First-principles data

Task: estimate the DFT-r2SCAN result for InGaAl3P5 in R3m, #160.
Answer: direction-averaged hole mass mh (harmonic mean) 0.360 m₀

Task: estimate the MACE-MPA-0+D3(BJ) (machine-learned potential) result for HfZrNiS4 in Cm, #8.
Answer: atomic volume 18.5 Å^3/atom

Q: What does DFT (LDA) give for Sn2SiGe2 in Imm2, #44 (remark: doubtful: it includes the strain energy of another functional's geometry)?
A: The mixing enthalpy with respect to Imm2 Sn2Si3 and Imm2 Sn2Ge3 is 1.411 meV per atom.

Q: What does DFT-r2SCAN give for BaSr2ZnSi2O8 in P-3m1, #164?
A: The atomic volume is 13.2 Å^3/atom.

When unstrained ZnO (P63mc) is measured, the highest zone-centre phonon is 551.7 cm⁻¹ (single crystal, 10 K, inelastic neutron scattering).
Q: What does DFT-r2SCAN give for zinc oxide (+3% [1-100]/[11-20] shear strain) (remark: without LO-TO splitting)?
A: The maximum zone-center phonon frequency (no LO-TO splitting) is 544 cm-1.

Experiment gives OsO2 (P42/mnm) a volume of 10.75 Å³/atom (diffraction).
Q: What does SevenNet-0 (machine-learned potential) give for rutile-type osmium dioxide?
A: The atomic volume is 11.0 Å^3/atom.

Q: What does DFT-PBEsol give for RbMgAuSe2 in Cmme, #67?
A: The lowest Γ-point phonon frequency excluding acoustic modes (imaginary reported as negative) is 27.88 cm-1, the average high-frequency dielectric constant is 5.432 and the n_avg (long-wavelength limit, mean over directions) is 2.331.

Q: What does DFT-HSE06 give for Ir5Pt3 in P4/mmm, #123?
A: The atomic volume is 14.4 Å^3/atom.